Simulation summary

Formula & Symmetry & Case & Functional & Remark & Result & experiment \\
\hline
Si3Nb4N7 & No. 166 & pressurized to 6 GPa & r²SCAN & - & volume 9.6 Å³ per atom & - \\
intermetallic FeRh3Ni3 & No. 107 & - & PET-OMat-S (machine-learned potential) & - & bulk modulus 197 GPa & - \\
LiCa2RuO6 (lithium calcium ruthenium oxide) & No. 87 & uniaxial strain ε = +0.8% along [110] & HSE06 & doubtful: the cells may differ in a second way, such as a distortion that only some of them made, so their differences needn't come from the stated change & largest spin moment on one atom 0.562 μB; energy relative to the unstrained cell -19.45 meV/atom; uniaxial stress, positive in tension -0.077 GPa & - \\
K2SI3Br3 & Fmm2 & - & HSE06 & - & volume 35.9 Å³ per atom & - \\
Ag2HgSnSTe3 & Cm & -0.8% biaxial strain in the (010) plane & r²SCAN & - & energy relative to the unstrained cell 0.811 meV/atom; mean in-plane stress, positive in tension -0.500 GPa & - \\
C3H9ClSi & No. 11 & pressurized to 1 GPa & r2SCAN+rVV10 & - & volume 9.8 Å³ per atom & C3H9ClSi (P21/m) at ambient pressure: volume 11.72 Å³/atom (157 K, diffraction) \\
intermetallic Ba2In5Al3 & No. 115 & under biaxial strain of -1.5% in the (001) plane & PBEsol & - & energy relative to the unstrained cell 3.389 meV/atom; mean in-plane stress, positive in tension -1.347 GPa & - \\
CoGe (cobalt germanide) & No. 194 & initial structure: wurtzite & LDA & - & density of states within about 0.2 eV of the Fermi level 0.965 states/eV per atom; mean Fermi velocity 3.132 10⁵ m/s & - \\
intermetallic Ta2VW3 & No. 123 & - & mBEEF & doubtful: it includes the strain energy of another functional's geometry & energy of formation -0.08 eV per atom & - \\
Ba2CoLiN (barium cobalt lithium nitride) & No. 123 & - & r²SCAN & - & density 4.852 g/cm³; mean distance to the nearest neighbour 2.563 Å; lattice constant a 5.856 Å; lattice constant c 3.537 Å; mean distance from the Li site to its 10 nearest neighbours 3.444 Å & - \\
intermetallic Sr2Pd3CdBi4 & No. 115 & - & r²SCAN & - & density 8.997 g/cm³; mean distance to the nearest neighbour 2.946 Å; lattice constant a 4.776 Å; lattice constant c 11.67 Å; mean distance from the Cd site to its 4 nearest neighbours 2.908 Å & - \\
PbB2O3F2 & No. 157 & - & HSE06 & - & calculated band gap 6.84 eV & - \\
NbPd5Si (niobium palladium silicide) & No. 123 & - & r²SCAN & - & density of states within about 0.2 eV of the Fermi level 0.765 states/eV per atom; shear modulus (Hill average) 59.69 GPa; Young's modulus (Hill average) 162.6 GPa; elastic constant C11 257.5 GPa; elastic constant C12 182.3 GPa; elastic constant C13 152.2 GPa & - \\
SbGaSe2Te & No. 160 & - & r²SCAN & doubtful: the average over energy may be far from the value at the Fermi level itself, and can even change the other way & density of states within about 0.2 eV of the Fermi level 0.250 states/eV per atom & - \\
Co4Ni4N & I4/mmm & +2.4% uniaxial strain along [001] & HSE06 & doubtful & volume 11.2 Å³ per atom & - \\
bcc Nb & - & under biaxial strain of -0.8% in the (110) plane & PBEsol & doubtful: two programs disagree under PBEsol & refractive index at 589 nm 2.910 & unstrained Nb (Im-3m): refractive index 2.83 (at 632.8 nm) \\
Ba2TaGeO6 & No. 123 & in the unit cell of Ba2TaSnO6 & HSE06 & - & calculated band gap 0.00 eV & - \\
ZrSnSe2Te2 & No. 10 & in the unit cell of TiSnSe2Te2 & rVV10 & - & density of states within about 0.2 eV of the Fermi level 0.492 states/eV per atom; shear modulus (Hill average) 13.11 GPa; Young's modulus (Hill average) 36.01 GPa; Poisson's ratio (Hill average) 0.374 & - \\
Y4Au3Zn & P4/mmm & -3% biaxial strain in the (001) plane, other dimensions held & SCAN+rVV10 & - & density of states within about 0.2 eV of the Fermi level 0.505 states/eV per atom & - \\
K2MnBr4 (potassium manganese bromide) & No. 139 & - & LDA & not the ground state; doubtful: it includes the strain energy of another functional's geometry & energy of formation -1.43 eV per atom & - \\
Ga3AlBP5 & No. 160 & - & PBEsol & - & volume 18.5 Å³ per atom & - \\
intermetallic Co4InNi & No. 187 & - & PBEsol & - & energy of formation 0.31 eV per atom & - \\
Ba2C2Br & C2/c & - & HSE06 & doubtful: it includes the strain energy of another functional's geometry & energy of formation -0.80 eV per atom & - \\
Li2Lu2Pd2PbSi & No. 160 & - & PBEsol & without LO-TO splitting & top optical phonon 391 cm⁻¹ & - \\